Calculated properties

We ran MS2 on D019 SnFe3 (ferromagnetic) and found that its magnetic moment is 1.81 μB/atom. Experimentally, SnFe3 (P63/mmc) has a saturation moment per atom of 1.7 μB (single crystal, 2 K, SQUID magnetometry).

When GaAlCs2S4 (C2, no. 5) (+2.4% equibiaxial strain in (001)) is calculated with GGA-PBEsol, the volume is 31.3 Å³/atom.